{"formula": "hcp Ir", "sg": "P63/mmc", "xc": "RPBE", "volume [Å³/atom]": 14.8, "observed": "Ir (Fm-3m): volume = 14.15 Å³/atom (diffraction)"}
{"formula": "antifluorite Rb2Se", "xc": "LAK", "volume [Å³/atom]": 43.7, "observed": "volume = 42.97 Å³/atom (diffraction)"}
{"formula": "Ba3Si6N4O9", "sg": "P3", "xc": "PBEsol", "volume [Å³/atom]": 14.1}
{"formula": "Cs4Au6S5", "sg": "P31m", "case": "at 0.5 GPa", "xc": "PET-MAD-S 1.6 (machine-learned potential)", "volume [Å³/atom]": 32.1, "observed": "Cs4Au6S5 (P31m) at ambient pressure: volume = 32.04 Å³/atom (diffraction)"}
{"formula": "WMoS2Se2", "sg": "P-6m2", "case": "uniaxial strain ε = -0.5% along [1-100]", "xc": "PET-OMat-S+D3(BJ) (machine-learned potential)", "volume [Å³/atom]": 18.6}
{"formula": "Bi3AsO7", "sg": "P-1", "case": "(001)-plane biaxial strain: +0.5%", "xc": "SevenNet-l3i5 (machine-learned potential)", "volume [Å³/atom]": 14.7}
{"formula": "AlCu", "sg": "R-3m", "case": "uniaxial strain ε = -1.2% along [0001]", "xc": "rVV10", "volume [Å³/atom]": 13.8, "observed": "unstrained AlCu (C2/m): volume = 14.03 Å³/atom (diffraction)"}
{"formula": "Ag2CuNi", "sg": "P4/mmm", "case": "at 16 GPa", "xc": "SevenNet-0 (machine-learned potential)", "volume [Å³/atom]": 13.3}
{"formula": "EuNiF4", "sg": "Cmc21", "xc": "PBE+U", "volume [Å³/atom]": 14.1}
{"formula": "WCrN", "sg": "P4/nmm", "case": "uniaxial strain ε = +1% along [110]", "xc": "PBE", "volume [Å³/atom]": 10.8}
{"formula": "YNi4As2", "sg": "P42/mnm", "xc": "PBE", "volume [Å³/atom]": 14.1}
{"formula": "Pt2GeSi", "sg": "P4/mmm", "xc": "PBE", "volume [Å³/atom]": 15.8}
{"formula": "TaTiN2", "sg": "Imm2", "xc": "PBEsol", "volume [Å³/atom]": 10.1}
{"formula": "NaMn3F7", "sg": "Imma", "xc": "PBE+U", "volume [Å³/atom]": 13.9}
{"formula": "Pb2Ge2SSeTe2", "sg": "Pm", "xc": "rev-vdW-DF2", "volume [Å³/atom]": 28.6}
{"formula": "TlScF4", "sg": "P4/mmm", "xc": "PET-MAD-S 1.6 (machine-learned potential)", "volume [Å³/atom]": 17.8}